## cadmium mercury sulfide CdHg5S6 (space group Pm, No. 6)
revTPSS results
computed band gap E_g: 0.00 eV

## TaS2, sheet
WC results
DOS near E_F (about ±0.2 eV): 0.739 states/eV per atom

## Al3P2As (space group P3m1), +1.5% uniaxial strain along [0001]
SevenNet-0 (machine-learned potential) results
strain energy per atom: 1.771 meV atom⁻¹
σ (uniaxial, tension positive): 1.754 GPa

## B2 LaMg
PBE results
elastic modulus C44: 35.69 GPa
Poisson's ratio (Voigt–Reuss–Hill average): 0.254
longitudinal sound velocity v_l (polycrystalline): 3.768 km/s
S-wave velocity of the polycrystalline material: 2.163 km/s
Debye temperature from elastic constants: 227.3 K

## marcasite FeS2
HSE06 results
computed band gap E_g: 2.11 eV

## AgGaSeTe (space group Fmmm, No. 69)
PBE results
remark: doubtful: it includes the strain energy of another functional's geometry
ΔE_f: -0.17 eV per atom

## wurtzite ZnSe (space group P63mc, No. 186), +1.5% (0001) biaxial strain
GLLB-SC results
electron effective mass: 0.11 m_e
lab value: unstrained ZnSe (F-43m): electron mass = 0.13 m_e

## CsLiSnN2 (space group P-4m2), +0.5% biaxial strain in the (001) plane
r2SCAN results
electron effective mass: 0.24 m_e